Computed values

Sr₂HfSnO₆ (strontium hafnium tin oxide) in P4/mmm, No. 123 (at p = 5 GPa) was studied in DFT (PBEsol) (remark: doubtful), where its hole mass (harmonic mean over directions) equals 1.248 m_e.

Within DFT (r2SCAN), AgAlW₂O₈ (silver aluminum tungsten oxide) in P2/c, No. 13 is found to have a lattice constant a of 10.00 Å, a lattice constant b of 5.654 Å, a lattice constant c of 4.892 Å, a density of 7.571 g/cm³, a mean distance to the nearest neighbour of 1.870 Å and a β of the conventional cell of 90.13 °.

TaNbO₅ (tantalum niobium oxide) in Pm, No. 6 (+2% [001] uniaxial strain, lateral dimensions fixed) was studied in DFT (PBE), where its computed smallest direct gap equals 2.221 eV.

InGaP2 in Pmc21 (Pm order with 67% unlike pairs) was studied in DFT-LDA (remark: doubtful: it includes the strain energy of another functional's geometry), where its energy relative to the P3m1 order equals -17.99 meV/atom.

Within WC, hcp Co (remark: doubtful) is found to have a mean Fermi velocity of 3.559 10⁵ m/s.

Within HSE06@PBE, α-cristobalite SiO₂ (-2% strain applied along the [001] axis) is found to have a computed band gap of 7.44 eV. Experimentally, unstrained SiO2 (phase not stated) has a band gap of 9.0 eV (indirect).

MgScSe2I in I-4m2 (at 1.5 GPa) was studied in DFT (PBEsol), where its lowest optical phonon at the zone centre (negative if imaginary) equals 29.05 cm⁻¹.

Within DFT-LDA, ScIn₃Al₂N₆ (scandium indium aluminum nitride) in P3m1, No. 156 is found to have a mean electron effective mass of 0.18 electron masses.

Within MACE-MPA-0 (machine-learned potential), ordered Cd₀.₇₅Zn₀.₂₅O in C2/m, No. 12 is found to have a formation energy of -1.19 eV per atom.

Within rSCAN, intermetallic FeCoNi₂ in Cmmm, No. 65 (using the FeCoPt₂ cell parameters) is found to have a density of states within about 0.2 eV of the Fermi level of 0.683 states/eV per atom, a mean Fermi velocity of 4.124 10⁵ m/s, a spin polarisation near the Fermi level of -54.59 % and a largest spin moment on one atom of 3.254 μB.

Within DFT (PBEsol), ordered Sc₀.₆In₀.₄N in R-3m, No. 166 (biaxial ε_∥ = -1.5%, (0001) plane) is found to have a computed smallest direct gap of 1.663 eV.

L10 PdFe (at p = 10 GPa) was studied in PET-OMat-S (machine-learned potential), where its lowest optical phonon at the zone centre (negative if imaginary) equals 204.5 cm⁻¹.

Within PBE+D3(BJ), intermetallic AlCu in Pmmn, No. 59 is found to have a volume of 13.1 Å³ per atom. In experiments on AlCu (C2/m), the volume is 14.03 Å³/atom (diffraction).

SnPtS₄ (tin platinum sulfide) in P2/m, No. 10 was studied in rev-vdW-DF2, where its computed smallest direct gap equals 1.047 eV.

Within SevenNet-0 (machine-learned potential), Zr₄TaC₅ (zirconium tantalum carbide) in I4/mmm, No. 139 (-0.8% strain applied along the [100] axis) is found to have an energy relative to the unstrained cell of 0.857 meV/atom and a uniaxial stress, positive in tension of -2.688 GPa.

InAuS₃ (indium gold sulfide) in C2/c, No. 15 (biaxial ε_∥ = +2.4%, (100) plane) was studied in RPBE+D3, where its mean electron effective mass equals 0.74 electron masses.

ZrMo3Te8 in Pm (at 1 GPa) was studied in vdW-DF-cx, where its density of states within about 0.4 eV of the Fermi level equals 0.510 states/eV per atom.

intermetallic SrSnBi₂ in I4/mmm, No. 139 (-0.8% strain applied along the [110] axis) was studied in PET-OMAD-S (machine-learned potential), where its energy relative to the unstrained cell equals 0.329 meV/atom and its uniaxial stress, positive in tension equals -0.438 GPa.

Within DFT (PBE), cubic TiSrO₃ in Pm-3m, No. 221 (biaxial ε_∥ = +4.5%, (001) plane) is found to have an energy relative to the unstrained cell of 46.34 meV/atom and a mean in-plane stress, positive in tension of 12.62 GPa.

AgLiTa₂O₆ (silver lithium tantalum oxide) in Cmmm, No. 65 (at p = 2 GPa) was studied in CHGNet 0.3.0 (machine-learned potential), where its volume equals 12.0 Å³ per atom.

Within revPBE, cubic HfPbO₃ in Pm-3m, No. 221 is found to have a computed band gap of 2.55 eV. Measurements on HfPbO3 (perovskite, Pbam) find a band gap of 3.4 eV (optical measurement).

Within DFT-LDA, MoTaS₂Te₂ in P-6m2, No. 187 (+1.6% strain applied along the [0001] axis) is found to have a density of states within about 0.2 eV of the Fermi level of 0.619 states/eV per atom, an energy relative to the unstrained cell of 0.519 meV/atom and a uniaxial stress, positive in tension of 0.792 GPa.

Within DFT (r2SCAN), ScTaO₄ (scandium tantalum oxide) in C2/c, No. 15 is found to have a volume of 11.0 Å³ per atom.

Within MACE-MPA-0 (machine-learned potential), LaFeAl2O6 in R32 (remark: not the ground state; without LO-TO splitting) is found to have a highest zone-center phonon frequency of 722 cm⁻¹.

ordered Hg₀.₅Zn₀.₅Se in R3m, No. 160 (biaxial ε_∥ = +1%, (0001) plane) was studied in Stillinger-Weber (force field), where its energy relative to the unstrained cell equals 1.756 meV/atom and its mean in-plane stress, positive in tension equals 1.104 GPa.

Within DFT-LDA, a free-standing 2D crystal of GeBi₂Te₄ (+3% in-plane biaxial strain) (remark: doubtful) is found to have an ionization potential of 5.67 eV.

intermetallic Ni₃Hg₂Ga in P4/mmm, No. 123 (+1.5% strain applied along the [110] axis) was studied in DFT-LDA, where its computed band gap equals 0.00 eV.

Within DFT (PBEsol), beta-MnNi (biaxial ε_∥ = +2%, (001) plane) is found to have a volume of 11.9 Å³ per atom. As measured, unstrained MnNi (Pm-3m) has a volume of 13.23 Å³/atom (diffraction).

Mn₂OTe in P3m1, No. 156 was studied in RPBE, where its volume equals 20.4 Å³ per atom.

intermetallic CaZn₂Cu₃ in Cmmm, No. 65 (-1.5% strain applied along the [100] axis) was studied in DFT (PBEsol), where its energy relative to the unstrained cell equals 1.202 meV/atom and its uniaxial stress, positive in tension equals -1.539 GPa.

Within DFT-LDA, zinc-blende SnC is found to have a bulk modulus of 131 GPa.

Within PBE0@PBE, a free-standing 2D crystal of MoTe₂ (molybdenum telluride) (+1.2% uniaxial strain along the shortest lattice vector) is found to have a computed smallest direct gap of 2.386 eV.